First-principles data

Compound  Symmetry  System  Theory  Volume per atom [Å3/atom]  experiment
CuLuCaS3  R3m  -  HSEsol  20.3  -
Hg6Si3Te11  P1  spin-restricted  r²SCAN  35.0  -
GaTlCs2F6  Fm-3m  -  GGA-PBEsol  19.0  -
Fe5Rb2O9  P-3m1  -  r²SCAN+U  13.6  -
EuNaCl3  Cmcm  -  r²SCAN+rVV10  24.3  -
SnIrRuLu  F-43m  -  r²SCAN  17.2  -
PtRaO3  Pnma  -  r²SCAN  16.3  -
Ta2Fe3Ni  P63/mmc  -  r²SCAN  13.1  -
TaK3Se6  P1  -  r²SCAN  32.6  -
Ag5Ge2Cl9  P-1  -  r²SCAN  24.0  -
Ag3SO4  Fm-3m  -  r²SCAN+D4  13.6  -
Th3O4F4  Cmmm  -  PBE0  18.8  -
K4HgAs2  R-3m  -  r²SCAN  38.1  volume 37.93 Å³/atom (diffraction)
InPt2Mg  I4/mmm  -  r²SCAN  16.5  -
LiO3  Cmc21  -  r²SCAN  10.9  LiO3 (Imm2): volume 9.78 Å³/atom (diffraction)
SbBrF2  C2  -  PBE+D3  24.7  -
ordered Rb0.5K0.5O  Pmmn  -  r²SCAN  20.5  -
Rb3LiO2  P42/mnm  -  r²SCAN  23.4  -
FeCuK2Br6  P21/c  -  r²SCAN+rVV10  26.7  -
AgCl2  P21/c  -  r²SCAN+rVV10  23.3  -
P2H4O2F2  Cmme  -  r²SCAN+rVV10  10.3  -
VMgTlO4  R3  -  r²SCAN  18.0  -
SnThNa2S4  P2/m  -  r²SCAN  24.6  -
VTaF7  R3  -  r²SCAN+U  13.4  -
BeH2P2O5  I213  -  r²SCAN+rVV10  25.1  -
Ho3LaS6  P21/m  -  r²SCAN  23.7  -
KCu4S3  P63/mmc  -  r²SCAN  17.4  -
Ga2Mn2S5  P-3m1  -  r²SCAN+rVV10  19.7  -
InCu2TlSe4  I-4  -  r²SCAN+rVV10  24.7  -
Ga2ZnCu2S5  C2221  spin-restricted  r²SCAN  18.8  -
BeTiN2  C2/m  -  r²SCANh  8.7  -
K6OI2  Fm-3m  -  r²SCAN+rVV10  39.0  -